We ran sX-LDA on CaMg5N2Bi2 in I4/mmm, tetragonal and found that its theoretical energy band gap is 0.4 eV. When LiScPb2O6 in R3 (+1.6% uniaxial strain along [11-20]) is calculated with DFT (PBEsol), the cell volume per atom is 13 A^3/atom. When AgIn3P2Se2 in P-4m2, tetragonal is calculated with DFT (PBEsol), the heat of formation is -0.3 eV atom⁻¹. We ran rev-vdW-DF2 on ScRhCuAu in Pmmm (on the lattice of ScRhPtAu) and found that its density of electronic states g(E) within roughly 0.2 eV on either side of the Fermi level is 0.198 states/eV per atom and its mean carrier speed at the Fermi energy is 5.377 10⁵ m/s. We ran r2SCAN meta-GGA on Ir7Ga in Fm-3m and found that its ρ(300 K) is 9 μΩ cm. When Ta in Im-3m, cubic (+2% uniaxial strain along [001]) is calculated with HISS+SOC, the density of electronic states g(E) within roughly 0.2 eV on either side of the Fermi level is 1.020 states/eV per atom and the mean carrier speed at the Fermi energy is 6.927 10⁵ m/s. When Ba2ZnH6 in P-3m1, trigonal is calculated with HSE06 hybrid DFT, the theoretical energy band gap is 2.5 eV. We ran HISS+SOC on LuSc3S4F4 in I4mm, tetragonal (+2.25% biaxial strain in the (110) plane) and found that its cell volume per atom is 14 A^3/atom. We ran DFT-LDA on MgIn2GeN4 in I-42m, tetragonal and found that its theoretical minimum vertical band gap is 0.882 eV. When Ru (-1.5% uniaxial strain along [11-20]) is calculated with HSE06 hybrid DFT (remark: doubtful), the strain energy per atom is 5.947 meV per atom. When CsRb2NbSe3Te in Cm, monoclinic is calculated with vdW-DF3-opt2 (remark: doubtful: the cell and its end members may not have kept one structure), the E_mix (ref. Rb3NbSe3Te and Cs3NbSe3Te, both R3m) is 0.705 meV per atom. We ran HSE12s on Si3Ge2Sn in I-4m2, tetragonal (at 1 GPa) and found that its theoretical minimum vertical band gap is 0.711 eV. We ran rVV10 on ordered Hf0.6Zr0.4S0.2Se1.8 in P3m1, trigonal (remark: without LO-TO splitting) and found that its highest Γ-point phonon frequency is 286 1/cm. We ran r2SCAN+rVV10 on Sc2CuAuC in P4/mmm, tetragonal (at 4 GPa) and found that its cell volume per atom is 15 A^3/atom. When Zr4Se3S in I4mm is calculated with vdW-DF3-opt1, the heat of formation is -1.4 eV atom⁻¹. We ran PET-OMat-S (machine-learned potential) on ZnTiN2 in I-42d, tetragonal (remark: without LO-TO splitting) and found that its highest Γ-point phonon frequency is 741 1/cm. When SiSe2 in Ibam, orthorhombic is calculated with PET-OMat-S+D3(BJ) (machine-learned potential) (remark: doubtful: it relaxed to a cell whose proportions differ from the given one's by over 8%), the cell volume per atom is 27 A^3/atom. When it is measured, the volume is 28.25 Å³/atom (diffraction). When ordered Hg0.2Zn0.8S0.2Te0.8 in R3m, rhombohedral (+1% uniaxial strain along [1-100]) is calculated with r2SCAN50+SOC, the theoretical minimum vertical band gap is 2.679 eV, the strain energy per atom is 0.547 meV per atom and the σ (uniaxial, tension positive) is 0.636 GPa. We ran HSE06 hybrid DFT on IrSn2 in P42/mnm, tetragonal and found that its cell volume per atom is 24 A^3/atom. Experimentally, IrSn2 (Fm-3m) has a volume of 21.22 Å³/atom (diffraction). We ran r2SCAN meta-GGA on RuRh2Al3 in P4/mmm, tetragonal and found that its ρ(300 K) is 5 μΩ cm. We ran RPA@r2SCAN on ZnGa2SiAs2P2 in Fmm2 and found that its heat of formation is -0.4 eV atom⁻¹. We ran HSE06 hybrid DFT on ordered Sn0.25Si0.25Ge0.5 in Pm, monoclinic (-1% uniaxial strain along [010]) and found that its strain energy per atom is 0.924 meV per atom and its σ (uniaxial, tension positive) is -1.201 GPa. When CrPd2Ni3P3 in Amm2, orthorhombic is calculated with rVV10, the cell volume per atom is 13 A^3/atom. When MnFe2Ga in Fm-3m, cubic is calculated with PBEsol+DMFT (remark: not the ground state), the largest long-lived d-shell local moment in the paramagnetic state is 2.478 Bohr magnetons and the max. instantaneous d moment is 2.891 Bohr magnetons. When Cs2LiIrCl6 in Fm-3m is calculated with HSE12s (remark: without LO-TO splitting), the highest Γ-point phonon frequency is 325 1/cm. We ran PBEsol+D3(BJ) on rhombohedral LaAlO3 in R-3c, rhombohedral (-4.5% biaxial strain in the (0001) plane) and found that its cell volume per atom is 10 A^3/atom. In experiments on unstrained LaAlO3 (R-3c), the volume is 10.85 Å³/atom (diffraction). We ran r2SCAN meta-GGA on PtZnSi in F-43m, cubic and found that its cell volume per atom is 16 A^3/atom. When BeMgSi2As4 in I-42m, tetragonal is calculated with DFT (PBEsol), the hole eff. mass (directional harmonic avg.) is 0.194 mₑ, the G_Hill is 38.94 GPa, the Hill Young's modulus E_H is 98.99 GPa, the C11 is 108.3 GPa and the C12 is 54.89 GPa. We ran DFT (PBEsol) on Mg2CuPt3Zn6 in Imm2, orthorhombic and found that its cell volume per atom is 16 A^3/atom. We ran HSE06 hybrid DFT on Ti3Zn2Sn in P4/mmm, tetragonal and found that its theoretical energy band gap is 0.0 eV. We ran DFT (PBEsol) on NbFeCoSi in F-43m, cubic and found that its magnetization M is 0.5 Bohr magnetons per atom. When CaTlSbBr2F4 in C2, monoclinic is calculated with TASK (remark: doubtful), the effective mass of electrons is 0.86 mₑ.